First-principles data

HfTiC2 (space group Pmmn) by PET-OMAD-S (machine-learned potential) => polycrystalline shear modulus in the Voigt-Reuss-Hill approximation 164.0 GPa, Hill Young's modulus EH 401.9 GPa, Poisson's ratio from the Hill-averaged bulk and shear moduli 0.225, longitudinal sound speed in the polycrystalline material 7.035 km/s, polycrystalline transverse sound velocity 4.189 km/s, Debye temperature (elastic) 618.5 K
monoclinic MnCoFe6Pt2Ni6 (space group Cm, No. 8) by SevenNet-0 (machine-learned potential) => polycrystalline shear modulus in the Voigt-Reuss-Hill approximation 47.31 GPa, Hill Young's modulus EH 125.7 GPa, ω_max(Γ) of the simulation cell 285.1 cm⁻¹, ΔH_mix relative to MnFe3PtNi3 (Cm) and CoFe3PtNi3 (Cm) 4.995 meV per atom, Poisson's ratio from the Hill-averaged bulk and shear moduli 0.328, longitudinal sound speed in the polycrystalline material 4.202 km/s
rhombohedral Ba2MgAu (space group R3m, No. 160) by PET-OMat-S (machine-learned potential) => polycrystalline shear modulus in the Voigt-Reuss-Hill approximation 5.74 GPa, Hill Young's modulus EH 14.74 GPa, elastic modulus C11 24.73 GPa, elastic modulus C12 11.53 GPa, elastic modulus C13 5.54 GPa, elastic modulus C33 14.10 GPa
tetragonal Cd2HgSSe2 (space group I-4m2, No. 119) by PBEsol => polycrystalline shear modulus in the Voigt-Reuss-Hill approximation 15.33 GPa, Hill Young's modulus EH 42.09 GPa, elastic modulus C11 81.31 GPa, elastic modulus C12 35.52 GPa, elastic modulus C13 49.30 GPa, elastic modulus C33 65.72 GPa
monoclinic Co7Pt3 (space group C2/m, No. 12) by MEAM (force field) => polycrystalline shear modulus in the Voigt-Reuss-Hill approximation 81.24 GPa, Hill Young's modulus EH 216.8 GPa, Poisson's ratio from the Hill-averaged bulk and shear moduli 0.334, longitudinal sound speed in the polycrystalline material 5.014 km/s, polycrystalline transverse sound velocity 2.501 km/s, Debye temperature (elastic) 357.6 K
orthorhombic NbW3Mo (space group Fmm2, No. 42) by MACE-MPA-0 (machine-learned potential) => polycrystalline shear modulus in the Voigt-Reuss-Hill approximation 123.2 GPa, Hill Young's modulus EH 327.6 GPa, Poisson's ratio from the Hill-averaged bulk and shear moduli 0.330, longitudinal sound speed in the polycrystalline material 5.685 km/s, polycrystalline transverse sound velocity 2.865 km/s, Debye temperature (elastic) 376.6 K
BaTaSbO6 (space group P312) by HSE06 => polycrystalline shear modulus in the Voigt-Reuss-Hill approximation 40.83 GPa, Hill Young's modulus EH 107.1 GPa, ΔH_mix relative to BaTa2O6 (P-31m) and BaSb2O6 (P-31m) 34.80 meV per atom, Poisson's ratio from the Hill-averaged bulk and shear moduli 0.312, longitudinal sound speed in the polycrystalline material 4.881 km/s, polycrystalline transverse sound velocity 2.554 km/s
monoclinic niobium pentoxide (space group C2/m, No. 12) by HSE06 (remark: doubtful: a label or description may not fit the structure that was computed) => polycrystalline shear modulus in the Voigt-Reuss-Hill approximation 25.41 GPa, Hill Young's modulus EH 67.59 GPa [observed: Nb2O5 (P2/m): shear modulus 58.5 GPa (polycrystal, 295 K, sonic resonance); Nb2O5 (phase not stated): Young's modulus 180 GPa (298 K)]
cubic Ca3FeO4 (space group Pm-3m, No. 221) by PET-OMat-S (machine-learned potential) => polycrystalline shear modulus in the Voigt-Reuss-Hill approximation 63.60 GPa, Hill Young's modulus EH 159.6 GPa, ω_max(Γ) of the simulation cell 389.8 cm⁻¹, Poisson's ratio from the Hill-averaged bulk and shear moduli 0.255, longitudinal sound speed in the polycrystalline material 7.182 km/s, polycrystalline transverse sound velocity 4.120 km/s
tetragonal ordered Hg0.5Zn0.5Se (space group I-42d, No. 122) by r2SCAN => polycrystalline shear modulus in the Voigt-Reuss-Hill approximation 20.84 GPa, Hill Young's modulus EH 55.76 GPa, elastic modulus C11 74.88 GPa, elastic modulus C12 49.71 GPa, elastic modulus C13 48.96 GPa, elastic modulus C33 71.29 GPa
trigonal ZrTa4Nb3N8 (space group P3m1, No. 156) by PET-OMat-S (machine-learned potential) => polycrystalline shear modulus in the Voigt-Reuss-Hill approximation 165.6 GPa, Hill Young's modulus EH 424.7 GPa, elastic modulus C11 546.7 GPa, elastic modulus C12 224.2 GPa, elastic modulus C13 203.8 GPa, elastic modulus C33 569.1 GPa
monoclinic W2Mo9 (space group C2/m, No. 12) by SevenNet-l3i5 (machine-learned potential) => polycrystalline shear modulus in the Voigt-Reuss-Hill approximation 45.17 GPa, Hill Young's modulus EH 128.5 GPa, Poisson's ratio from the Hill-averaged bulk and shear moduli 0.423, longitudinal sound speed in the polycrystalline material 5.383 km/s, polycrystalline transverse sound velocity 1.970 km/s, Debye temperature (elastic) 264.5 K
SrAu3Si2 (space group C2/m) by PET-OMat-S (machine-learned potential) => polycrystalline shear modulus in the Voigt-Reuss-Hill approximation 21.04 GPa, Hill Young's modulus EH 57.89 GPa, Poisson's ratio from the Hill-averaged bulk and shear moduli 0.376, longitudinal sound speed in the polycrystalline material 3.270 km/s, polycrystalline transverse sound velocity 1.460 km/s, Debye temperature (elastic) 178.9 K
cubic Mn8N (space group Fm-3m, No. 225) by PET-OMat-S (machine-learned potential) => polycrystalline shear modulus in the Voigt-Reuss-Hill approximation 100.5 GPa, Hill Young's modulus EH 243.7 GPa, elastic modulus C11 242.5 GPa, elastic modulus C12 90.72 GPa, elastic modulus C44 121.2 GPa, Poisson's ratio from the Hill-averaged bulk and shear moduli 0.213
monoclinic ZnCdHgS3 (space group Cc, No. 9) by PET-OMat-S (machine-learned potential) => polycrystalline shear modulus in the Voigt-Reuss-Hill approximation 20.79 GPa, Hill Young's modulus EH 55.65 GPa, ω_max(Γ) of the simulation cell 295.2 cm⁻¹, ΔH_mix relative to Cd2HgS3 (Cmc21) and Zn2HgS3 (Cmc21) 2.114 meV per atom, Poisson's ratio from the Hill-averaged bulk and shear moduli 0.338, longitudinal sound speed in the polycrystalline material 3.961 km/s
monoclinic AgHg2InSeS3 (space group Cm, No. 8) by PET-MAD-S 1.6 (machine-learned potential) => polycrystalline shear modulus in the Voigt-Reuss-Hill approximation 12.62 GPa, Hill Young's modulus EH 34.74 GPa, ω_max(Γ) of the simulation cell 299.2 cm⁻¹, ΔH_mix relative to AgHg2InS4 (I-42m) and AgHg2InSe4 (I-42m) -0.083 meV per atom, Poisson's ratio from the Hill-averaged bulk and shear moduli 0.377, longitudinal sound speed in the polycrystalline material 3.168 km/s
tetragonal BaScZn2 (space group P4/mmm, No. 123) by PET-OMAD-S (machine-learned potential) => polycrystalline shear modulus in the Voigt-Reuss-Hill approximation 21.81 GPa, Hill Young's modulus EH 55.94 GPa, elastic modulus C11 55.40 GPa, elastic modulus C12 35.50 GPa, elastic modulus C13 30.95 GPa, elastic modulus C33 84.11 GPa
tetragonal NiBiO4 (space group I41md, No. 109) by MACE-MPA-0 (machine-learned potential) => polycrystalline shear modulus in the Voigt-Reuss-Hill approximation 48.18 GPa, Hill Young's modulus EH 125.0 GPa, elastic modulus C11 191.7 GPa, elastic modulus C12 14.29 GPa, elastic modulus C13 78.89 GPa, elastic modulus C33 221.8 GPa
Cs2TaI6 (space group Fm-3m) by PET-OMat-S (machine-learned potential) => polycrystalline shear modulus in the Voigt-Reuss-Hill approximation 2.20 GPa, Hill Young's modulus EH 5.97 GPa, elastic modulus C11 8.16 GPa, elastic modulus C12 6.54 GPa, elastic modulus C44 4.16 GPa, Poisson's ratio from the Hill-averaged bulk and shear moduli 0.359
K4NaLiB2P4 (space group Cm) by MACE-MPA-0 (machine-learned potential) => polycrystalline shear modulus in the Voigt-Reuss-Hill approximation 10.39 GPa, Hill Young's modulus EH 27.10 GPa, ω_max(Γ) of the simulation cell 1092 cm⁻¹, ΔH_mix relative to K2NaBP2 (C2/m) and K2LiBP2 (C2/m) 4.189 meV per atom, Poisson's ratio from the Hill-averaged bulk and shear moduli 0.304, longitudinal sound speed in the polycrystalline material 4.532 km/s
Ag6Au2Al (space group Immm) by EAM (force field) => polycrystalline shear modulus in the Voigt-Reuss-Hill approximation 32.83 GPa, Hill Young's modulus EH 89.94 GPa, ω_max(Γ) of the simulation cell 221.1 cm⁻¹, ΔH_mix relative to Ag8Al (I4/mmm) and Au8Al (I4/mmm) 0.833 meV per atom, Poisson's ratio from the Hill-averaged bulk and shear moduli 0.370, longitudinal sound speed in the polycrystalline material 3.680 km/s
monoclinic Rb2TeO2F4 (space group C2/m, No. 12) by SevenNet-l3i5 (machine-learned potential) => polycrystalline shear modulus in the Voigt-Reuss-Hill approximation 5.47 GPa, Hill Young's modulus EH 14.71 GPa, Poisson's ratio from the Hill-averaged bulk and shear moduli 0.344, longitudinal sound speed in the polycrystalline material 2.375 km/s, polycrystalline transverse sound velocity 1.158 km/s, Debye temperature (elastic) 146.8 K
Ag2TlInS4 (space group I-4) by WC => polycrystalline shear modulus in the Voigt-Reuss-Hill approximation 13.71 GPa, Hill Young's modulus EH 38.33 GPa, ω_max(Γ) of the simulation cell 299.7 cm⁻¹, Poisson's ratio from the Hill-averaged bulk and shear moduli 0.398, longitudinal sound speed in the polycrystalline material 3.809 km/s, polycrystalline transverse sound velocity 1.571 km/s
monoclinic Ag2Ga2STe3 (space group C2, No. 5) by HSE06 => polycrystalline shear modulus in the Voigt-Reuss-Hill approximation 18.88 GPa, Hill Young's modulus EH 50.02 GPa, Poisson's ratio from the Hill-averaged bulk and shear moduli 0.324, longitudinal sound speed in the polycrystalline material 3.587 km/s, polycrystalline transverse sound velocity 1.829 km/s, Debye temperature (elastic) 200.2 K